Computed values

GGA-PBE predicts that N_{O} (site 4 of 4) in O8 Si3 Sn1 (P2/m) (doped with 6.25% nitrogen) has a net spin moment of the cell of 1 μB and a largest spin moment on one atom of 0.523 μB.
SevenNet-0+D3(BJ) (machine-learned potential) predicts that Zn_{Mg}^× (site 2 of 3) in F8 Mg3 Zn1 (Pmmm) (36-atom supercell, referenced to the pure elements) has a formation energy of 3.8 eV.
r²SCAN predicts that V_{Cd}^× in Cd1 Cu2 Sn1 Te4 (I-42m) (32-atom supercell) has a mean outward shift of the defect site's first shell of neighbours of -0.225 Å and a largest shift of a host atom of 0.227 Å.
r²SCAN predicts that Al_{Ga} in Ga1 N3 Sc2 (P-3m1) (1 out of 4) (remark: doubtful: it includes the strain energy of another functional's geometry) has a substitution energy of -2.2 eV.
PBE+D3(BJ) gives P_{S} (site 3 of 4) in Mo3 S4 Te4 W1 (Pm) (doped with 12.5% phosphorus) (remark: doubtful: the average over energy may be far from the value at the Fermi level itself, and can even change the other way) a density of states within about 0.4 eV of the Fermi level of 0.342 states/eV per atom.
PBE+D3(BJ) gives Cd2 S3 Zn1 (P3m1) a theoretical band gap of 1.2 eV.
GGA-PBEsol predicts that Ga2 Li1 Sc2 (P4/mbm) has a density of states within about 0.4 eV of the Fermi level of 0.751 states/eV per atom.
GGA-PBEsol gives Hf1 Y3 (Imm2) a density of 6.601 g/cm³, a mean distance to the nearest neighbour of 3.290 Å, a lattice constant a of 3.449 Å, a lattice constant b of 10.78 Å, a lattice constant c of 6.023 Å and a mean distance from Y to its 12 nearest neighbours of 3.416 Å.
LDA gives the rock-salt zirconium monocarbide(001) surface (Fm-3m) (film thickness 4.7 Å) a theoretical band gap of 0.0 eV.
r²SCAN predicts that Hf4 N3 (I4/mmm) has a density of states within about 0.4 eV of the Fermi level of 0.425 states/eV per atom.
LDA predicts that Si_{Sn}^× in C5 Si4 Sn1 (P3m1) (40-atom supercell) has a theoretical widest gap near the Fermi level of 1.032 eV and a theoretical gap between filled and empty levels of 1.032 eV.
GGA-PBEsol predicts that the hcp yttrium(10-11) surface (P63/mmc) (film thickness 8.2 Å) has a density of states within about 0.2 eV of the Fermi level of 2.209 states/eV per atom.
GGA-PBE predicts that a sheet of PbZnSe2 (R3m) (4 layers) (remark: doubtful) has an ionization energy of 5.6 eV.
GGA-PBEsol predicts that the Al2 Co1 Ru1(110) surface (P4/mmm) (film thickness 6.2 Å) has a work function of 4.9 eV.
GGA-PBEsol gives Cd_{Zn}^× (site 2 of 3) in Cd1 Mg1 Se5 Zn3 (Imm2) (30-atom supercell, referenced to the pure elements) a formation energy of 0.2 eV.
GGA-PBEsol gives SnGeSi14 (Cm) a density of 2.897 g/cm³, a mean distance to the nearest neighbour of 2.363 Å, a lattice constant a of 12.83 Å, a lattice constant b of 7.763 Å, a lattice constant c of 9.295 Å and a β of the conventional cell of 133.6 °.
SevenNet-l3i5 (machine-learned potential) predicts that Ag1 Al4 Cu3 Sc8 (Pm-3m) has a shear modulus (Hill average) of 26.81 GPa, a Young's modulus (Hill average) of 72.36 GPa and a highest zone-centre vibration of the computed cell of 267.9 cm⁻¹.
PBE+D3(BJ) gives the (001) surface of rock-salt AlAs (Fm-3m) (13.1 Å film) a density of states within about 0.2 eV of the Fermi level of 0.416 states/eV per atom.
SevenNet-l3i5 (machine-learned potential) predicts that Cu_{Ta}^× in Cu1 Ta1 (R-3m) (supercell of 32 atoms, under copper-rich conditions) has a formation energy of 0.0 eV.
GGA-PBE predicts that a neutral C vacancy in Ti3CN2 (C2/m) (30-atom cell) has a density of states within about 0.4 eV of the Fermi level of 0.352 states/eV per atom.
GGA-PBEsol predicts that Bi7 Si1 (Pm-3m) has a formation energy of 0.2 eV/atom.
GGA-PBEsol predicts that a neutral Br vacancy in vacancy-ordered double perovskite Cs2SnBr6 (Fm-3m) (36-atom cell) has a mean outward shift of the defect site's first shell of neighbours of 0.203 Å and a largest shift of a host atom of 0.203 Å.
PBEsol+D3 predicts that Ca1 Cd1 F4 (Pmmn) has an elastic Debye temperature of 380.8 K.
PET-MAD-S 1.6 (machine-learned potential) gives the In1 Sc2(10-10) surface (P63/mmc) (film thickness 4.3 Å) a surface energy of 1.4 J/m2.
r²SCAN gives the orthorhombic AIS(010) surface (film thickness 4.1 Å) a theoretical smallest direct gap of 2.551 eV. Experimentally, bulk AgInS2 (Pna21) has a band gap of 1.98 eV (300 K, polarized electroreflectance).
PW91 gives TiSi (titanium monosilicide) (Cmmm) (remark: doubtful: it includes the strain energy of another functional's geometry) a formation energy of -0.5 eV/atom. In experiments on TiSi (Pnma), the formation enthalpy is -143 kJ/mol (mass spectrometry).
r2SCAN+SOC predicts that C_{i}^× in C1 Nb1 Ta1 (P2/m) (24-atom supercell) (remark: doubtful: the average over energy may be far from the value at the Fermi level itself, and can even change the other way) has a density of states within about 0.4 eV of the Fermi level of 0.327 states/eV per atom.
GGA-PBE gives Fe1 Ge1 Ni1 Si1 (P21) a shortest distance between two atoms of 2.309 Å.
r²SCAN gives the Se1 Te2(100) surface (C2) (film thickness 14.4 Å) an electron affinity of 4.1 eV.
GGA-PBE predicts that the Cd3 Hg1 Mg1 Te5(100) surface (Imm2) (film thickness 7.0 Å) has a theoretical smallest direct gap of 1.253 eV.
GGA-PBE predicts that a neutral Ti vacancy in KLaTi2O6 (Amm2) (30-atom cell, from the pure elements) has a formation energy of 14.2 eV.
GGA-PBE predicts that V_{C}^× (site 2 of 2) in HfC (hafnium monocarbide) (P63mc) (supercell of 32 atoms, under carbon-rich conditions) has a formation energy of 2.0 eV.